First-principles data

| compound | space group | method | remark | result | measured |
|---|---|---|---|---|---|
| YPdTeO6 | P-31c | HSE06 hybrid DFT | - | calculated smallest valence-to-conduction band separation at the same k-point 2.24 eV | - |
| TlGaSiO4 | P6_3 | HSE06 hybrid DFT | - | calculated smallest valence-to-conduction band separation at the same k-point 5.39 eV; bandgap calculated with spin–orbit coupling (SOC) 5.17 eV; calculated lowest direct energy gap with spin–orbit effects 5.19 eV | - |
| CsRuOsO6 | Imma | HSE06 hybrid DFT | - | calculated smallest valence-to-conduction band separation at the same k-point 0.47 eV | - |
| CsAg3SeS | P3m1 | HSE06 hybrid DFT | - | calculated smallest valence-to-conduction band separation at the same k-point 3.15 eV; bandgap calculated with spin–orbit coupling (SOC) 2.68 eV | - |
| Na2TlNp3Te6 | C2/m | HSE06 hybrid DFT | - | calculated smallest valence-to-conduction band separation at the same k-point 1.50 eV | - |
| W2MoTe2Se4 | P3m1 | HSE06 hybrid DFT | - | calculated smallest valence-to-conduction band separation at the same k-point 0.81 eV; bandgap calculated with spin–orbit coupling (SOC) 0.51 eV; calculated lowest direct energy gap with spin–orbit effects 0.51 eV | - |
| NaLaBr4 | P2/c | HSE06 hybrid DFT | - | calculated smallest valence-to-conduction band separation at the same k-point 5.18 eV; bandgap calculated with spin–orbit coupling (SOC) 4.99 eV; calculated lowest direct energy gap with spin–orbit effects 5.12 eV | - |
| KInP2O7 | P21/c | r2SCAN meta-GGA | - | calculated smallest valence-to-conduction band separation at the same k-point 4.84 eV | - |
| Li2AgRuF8 | Cmmm | HSE06 hybrid DFT | - | calculated smallest valence-to-conduction band separation at the same k-point 1.35 eV | - |
| Ce2ThS5 | Pnma | HSE06 hybrid DFT | - | calculated smallest valence-to-conduction band separation at the same k-point 2.19 eV | - |
| RaHAt | P4/nmm | r²SCAN+rVV10 | - | calculated smallest valence-to-conduction band separation at the same k-point 3.22 eV; bandgap calculated with spin–orbit coupling (SOC) 2.69 eV; calculated lowest direct energy gap with spin–orbit effects 2.69 eV | - |
| LaInTeO6 | P312 | HSE06 hybrid DFT | - | calculated smallest valence-to-conduction band separation at the same k-point 4.77 eV; bandgap calculated with spin–orbit coupling (SOC) 4.67 eV; calculated lowest direct energy gap with spin–orbit effects 4.76 eV | - |
| TlSrAsS4 | P21/m | HSE06 hybrid DFT | - | calculated smallest valence-to-conduction band separation at the same k-point 2.75 eV; bandgap calculated with spin–orbit coupling (SOC) 2.49 eV; calculated lowest direct energy gap with spin–orbit effects 2.71 eV | - |
| potassium hexafluorocuprate(III) | P2_1/c | HSE06 hybrid DFT | - | calculated smallest valence-to-conduction band separation at the same k-point 4.37 eV | - |
| Tl3PrDy2Te6 | C2/m | HSE06 hybrid DFT | 4f levels left out | calculated smallest valence-to-conduction band separation at the same k-point 1.64 eV; bandgap calculated with spin–orbit coupling (SOC) 0.82 eV; calculated lowest direct energy gap with spin–orbit effects 1.43 eV | - |
| CdGaF5·7H2O | P-1 | HSE06 hybrid DFT | - | calculated smallest valence-to-conduction band separation at the same k-point 6.64 eV; bandgap calculated with spin–orbit coupling (SOC) 6.64 eV | - |
| ZnMo2O7 | P21 | HSE06 hybrid DFT | - | calculated smallest valence-to-conduction band separation at the same k-point 4.91 eV; bandgap calculated with spin–orbit coupling (SOC) 4.81 eV | - |
| CsPtTeO6 | P312 | HSE06 hybrid DFT | - | calculated smallest valence-to-conduction band separation at the same k-point 1.19 eV | - |
| Rb2Li2SnO4 | C2/m | HSE06 hybrid DFT | - | calculated smallest valence-to-conduction band separation at the same k-point 4.58 eV; bandgap calculated with spin–orbit coupling (SOC) 4.30 eV; calculated lowest direct energy gap with spin–orbit effects 4.58 eV | - |
| Cu2ZnO4 | P3m1 | HSE06 hybrid DFT | - | calculated smallest valence-to-conduction band separation at the same k-point 0.42 eV | - |
| C10H14Cl6N4Sn | P-1 | HSE06 hybrid DFT | - | calculated smallest valence-to-conduction band separation at the same k-point 3.52 eV; bandgap calculated with spin–orbit coupling (SOC) 3.49 eV; calculated lowest direct energy gap with spin–orbit effects 3.53 eV | - |
| Cs3MnF5 | I4/mcm | HSE06 hybrid DFT | - | calculated smallest valence-to-conduction band separation at the same k-point 5.37 eV | - |
| CsAgFe2Br8 | P-3 | HSE06 hybrid DFT | - | calculated smallest valence-to-conduction band separation at the same k-point 2.48 eV | - |
| lanthanum diselenide | Pma2 | HSE06 hybrid DFT | - | calculated smallest valence-to-conduction band separation at the same k-point 1.19 eV; bandgap calculated with spin–orbit coupling (SOC) 0.51 eV | LaSe2 (P21/c): band gap 1.06 eV (film, optical transmission) |
| Gd2CI2 | P-3m1 | HSE06 hybrid DFT | - | calculated smallest valence-to-conduction band separation at the same k-point 1.15 eV; bandgap calculated with spin–orbit coupling (SOC) 0.87 eV | - |
| WSe6AtCl6 | P-1 | r²SCAN+rVV10 | - | calculated smallest valence-to-conduction band separation at the same k-point 0.42 eV; bandgap calculated with spin–orbit coupling (SOC) 0.27 eV | - |
| Rb3(B12H12)At | R-3m | HSE06 hybrid DFT | - | calculated smallest valence-to-conduction band separation at the same k-point 5.25 eV; bandgap calculated with spin–orbit coupling (SOC) 4.51 eV; calculated lowest direct energy gap with spin–orbit effects 4.51 eV | - |
| BaSr2Re2O9 | R-3m | HSE06 hybrid DFT | - | calculated smallest valence-to-conduction band separation at the same k-point 0.20 eV | - |
| Zn2Sn2SbAs3 | C2 | r²SCAN+rVV10 | - | calculated smallest valence-to-conduction band separation at the same k-point 0.17 eV; bandgap calculated with spin–orbit coupling (SOC) 0.06 eV | - |
| C6H12PN3 | R3m | r²SCAN+rVV10 | - | calculated smallest valence-to-conduction band separation at the same k-point 4.20 eV | - |
| KRhZnH6 | P312 | HSE06 hybrid DFT | - | calculated smallest valence-to-conduction band separation at the same k-point 4.14 eV; bandgap calculated with spin–orbit coupling (SOC) 3.00 eV | - |
| CeO(SeO4) | C2/c | HSE06 hybrid DFT | - | calculated smallest valence-to-conduction band separation at the same k-point 3.77 eV; bandgap calculated with spin–orbit coupling (SOC) 3.68 eV; calculated lowest direct energy gap with spin–orbit effects 3.68 eV | - |